According to DFT-PBEsol, Pb2CaWO6 [No. 225] has a volume of 14.2 Å³/atom.
According to DFT-PBEsol, Fe2CoPd [No. 123] (remark: without LO-TO splitting) has a top optical phonon of 282 cm-1.
According to PET-OMAD-S (machine-learned potential), tetragonal MgF2 has a volume of 11.0 Å³/atom. Experiment gives it a volume of 10.73 Å³/atom (diffraction).
According to SevenNet-l3i5 (machine-learned potential), ordered InAs0.5Sb0.5 [No. 156] ((0001) biaxial strain, ε = +3%) (remark: without LO-TO splitting) has a top optical phonon of 194 cm-1.
At the DFT-PBEsol level, ordered Hf0.5Zr0.5O2 [No. 115] (+3% strain applied along the [110] axis) shows a calculated smallest direct gap of 4.003 eV.
According to PET-OMAD-S (machine-learned potential), La3Sc2As5 [No. 12] (pressurized to 6 GPa) has a volume of 23.4 Å³/atom.
According to DFT (LDA), ordered W0.25Mo0.75N [No. 187] (+1% strain applied along the [1-100] axis) has a mean transverse strain of -0.236 %.
According to SevenNet-0 (machine-learned potential), RbCdBr3 [Pm-3m] has a volume of 34.7 Å³/atom.